DFT results

[DFT-PBEsol] ordered Ba₀.₅Ca₀.₅WS₃ [P4/mmm], cell parameters taken from SrCaW₂S₆ (remark: doubtful): DOS within ~0.2 eV of EF = 0.319 states/eV per atom
[DFT-PBEsol] NbTi₃Si₂Ge₂ [Pmmm], uniaxial strain ε = +2.25% along [010]: theoretical band-gap energy = 0.00 eV
[DFT-PBEsol] PbGe [P63mc]: DOS within ~0.2 eV of EF = 0.164 states/eV per atom, Voigt–Reuss–Hill shear modulus = 19.35 GPa, isotropic Young's modulus in the Voigt–Reuss–Hill (VRH) scheme = 50.33 GPa, elastic modulus C11 = 68.87 GPa, elastic modulus C12 = 29.28 GPa, elastic modulus C13 = 26.44 GPa
[TPSS] ordered Zr₀.₅Ti₀.₅SiO₄ [P321], P321 ordered phase, 0% dissimilar pairs (remark: doubtful: it includes the strain energy of another functional's geometry): energy relative to the ordered P3 structure = 4.547 meV/atom
[DFT-r2SCAN] LaPd5 [P6/mmm], -3% biaxial strain in the (0001) plane: unit cell dimension a = 5.188 Å, length of lattice vector c = 4.584 Å, calculated density = 10.43 g/cm^3, avg. NN distance rNN = 2.709 Å, minimum first-shell distance around Pd = 2.594 Å, first-shell Pd bond distance (max.) = 2.738 Å [experiment: unstrained LaPd5 (P6/mmm): a = 5.3, c = 4.431 Å (diffraction)]
[DFT-r2SCAN] Ag2AlGaSe4 [I-4]: volume per atom = 24.7 Å^3/atom
[PET-MAD-S 1.6 (machine-learned potential)] La₅Sb₃ [P6₃/mcm]: lowest zone-center optical phonon frequency (negative if imaginary) = 55.83 cm-1
[PET-MAD-S 1.6+D3(BJ) (machine-learned potential)] Cd₃HgZn₂Se₆ [P3m1] (remark: without LO-TO splitting): highest Γ-point phonon frequency = 235 cm-1
[DFT-PBE] Fe₆Co₅Ni [Cmmm], (100) in-plane biaxial strain of +2%: DOS within ~0.4 eV of EF = 0.859 states/eV per atom, near-EF spin polarization = -64.56 %, maximum site-projected spin moment = 2.787 μ_B, E_strained − E_unstrained = 5.635 meV/atom, direction-averaged in-plane stress σip (positive for tension) = 4.005 GPa
[DFT-r2SCAN] GaAlP2 [P3m1], -1.6% uniaxial strain along [0001]: volume per atom = 20.2 Å^3/atom
[LAK] ordered Hf₀.₄Ti₀.₆O₂ [C2/m]: hole eff. mass (directional harmonic avg.) = 0.756 m0
[DFT-PBEsol] wurtzite MgO [P63mc], -0.8% uniaxial strain along [1-100]: mean ε_trans = 0.357 %